crystal  symmetry  system  method  remark  result  experimental value
BaVAs2O8  C2/m  -  r²SCAN-L  -  largest spin moment on one atom 0.962 μB  -
Ga₆AlP₆As  R3m  under 2 GPa  rSCAN  -  theoretical band gap 1.51 eV  -
Be₂Cd₃SSe₄  Imm2  -  r2SCAN meta-GGA  -  elastic Debye temperature 261.2 K  -
cesium diuranate  C2/m  -  r2SCAN meta-GGA  -  static dielectric constant 12.7  -
In₄Ga₂AlP₇  R3m  uniaxial strain ∥ [11̄00]: -0.5%  GFN1-xTB (tight binding)  -  volume 24.2 Å³ per atom  -
SnSi₈C  R3m  uniaxial strain ∥ [112̄0]: -0.8%  HSE06 hybrid DFT  -  density of states within about 0.2 eV of the Fermi level 0.092 states/eV per atom; energy relative to the unstrained cell 0.346 meV/atom; uniaxial stress, positive in tension -0.829 GPa  -
hematite (ferric oxide)  -  -  TPSS  -  magnetic moment 1.68 μB per atom  saturation moment per atom 0.002 μB (α (hematite), in a saturating field, along perpendicular to [111], weak ferromagnetic moment of canted antiferromagnet)
C4H10Se  P1  +1.5% biaxial strain in the (010) plane, other dimensions held  r²SCAN+D3(BJ)  -  mean distance to the nearest neighbour 1.143 Å; shortest distance from C to its first shell of neighbours 1.090 Å; longest distance from C to its first shell of neighbours 1.095 Å  -
UPdSb2  P4/nmm  -  HSE06 hybrid DFT  -  volume 23.5 Å³ per atom  -
CdBiAsO₅  P1̄  under biaxial strain of +1.5% in the (001) plane  r2SCAN meta-GGA  -  theoretical band gap 3.59 eV  -
Pt₉AlSn₂  P4/mmm  -  r2SCAN meta-GGA  -  volume 15.8 Å³ per atom  -
SrCrF6  R-3m  -  DFT (PBEsol)  -  density of states within about 0.2 eV of the Fermi level 0.856 states/eV per atom; spin polarisation near the Fermi level 100 %; shear modulus (Hill average) 20.50 GPa; Young's modulus (Hill average) 55.61 GPa; elastic constant C11 88.02 GPa; elastic constant C12 59.13 GPa  -
V₃Co  Pm3̄n  uniaxial strain ∥ [001]: -1%  HSE06 hybrid DFT  -  theoretical band gap 0.00 eV  -
Hf4Mn  I4/m  -  DFT (PBEsol)  -  density of states within about 0.2 eV of the Fermi level 0.948 states/eV per atom; shear modulus (Hill average) 47.54 GPa; Young's modulus (Hill average) 126.1 GPa; elastic constant C11 177.6 GPa; elastic constant C12 94.63 GPa; elastic constant C13 76.03 GPa  -
hexagonal tungsten carbide  P6̄m2  -  PET-MAD-S 1.6 (machine-learned potential)  -  bulk modulus 340 GPa  bulk modulus 439 GPa (hexagonal)
Mn₅FePt₂Ni₈  P1̄  -  DFT (PBEsol)  -  theoretical band gap 0.00 eV  -
La₂Rh₂PdSn₃  Amm2  under biaxial strain of +2% in the (001) plane  SevenNet-l3i5 (machine-learned potential)  -  energy relative to the unstrained cell 2.651 meV/atom; mean in-plane stress, positive in tension 0.846 GPa  -
CaRuSi3  Cmmm  -  optB86b-vdW  -  density of states within about 0.2 eV of the Fermi level 0.469 states/eV per atom  -
FePtPd₃Cu₃  Pmm2  -  SevenNet-0 (machine-learned potential)  -  volume 13.8 Å³ per atom  -
Al₄MnPd₅  P4/mmm  -  DFT (PBEsol)  not the ground state  magnetic moment 0.43 μB per atom  -
SnTeS₄  P1̄  under biaxial strain of +0.5% in the (100) plane  r²SCAN+D3(BJ)  -  volume 24.1 Å³ per atom  -
VSnS₃Se  Ima2  -  DFT (PBEsol)  -  longest distance from Se to its first shell of neighbours 2.917 Å  -
MnNi₆In  P4/mmm  -  r2SCAN meta-GGA  -  lattice constant a 3.641 Å; lattice constant c 7.212 Å; density 9.066 g/cm³; mean distance to the nearest neighbour 2.516 Å  -
orthorhombic iron diselenide  -  -  GW (G₀W₀@PBE)  -  theoretical band gap 0.68 eV  band gap 0.9 eV
CuAg  P21/m  -  DFT (PBEsol)  -  transverse speed of sound in a polycrystal 1.661 km/s; elastic Debye temperature 232.0 K  -
MgCd4Te5  R3m  -  TASK  -  hole mass (harmonic mean over directions) 0.342 m_e  -
body-centered cubic platinum  -  -  optB88-vdW  -  volume 16.0 Å³ per atom  Pt (Fm-3m): volume 15.08 Å³/atom (diffraction)
Au₂CoGeS₄  Pmn2₁  ferromagnetically ordered  r2SCAN meta-GGA  -  lattice constant a 7.463 Å; lattice constant b 7.038 Å; lattice constant c 6.464 Å; density 6.394 g/cm³; mean distance to the nearest neighbour 2.271 Å  -
Ti₂Al₇  Fmmm  -  DFT (PBEsol)  -  density of states within about 0.2 eV of the Fermi level 0.519 states/eV per atom; shear modulus (Hill average) 56.67 GPa; Young's modulus (Hill average) 143.9 GPa; Poisson's ratio (Hill average) 0.270; longitudinal speed of sound in a polycrystal 7.363 km/s; transverse speed of sound in a polycrystal 4.136 km/s  -
Cd₃STe₂  Imm2  -3% equibiaxial strain in (001), other strain components zero  HSE06 hybrid DFT  -  theoretical smallest direct gap 1.262 eV  -
CsHg₂GaTe₄  I222  -  r2SCAN meta-GGA  -  density 5.771 g/cm³; mean distance to the nearest neighbour 2.812 Å; lattice constant a 7.215 Å; lattice constant b 9.110 Å; lattice constant c 9.756 Å; mean distance from the Ga site to its 4 nearest neighbours 2.643 Å  -
Rb₂KAs  P6₃/mmc  under biaxial strain of +0.5% in the (0001) plane  DFT (PBEsol)  -  theoretical band gap 0.00 eV  -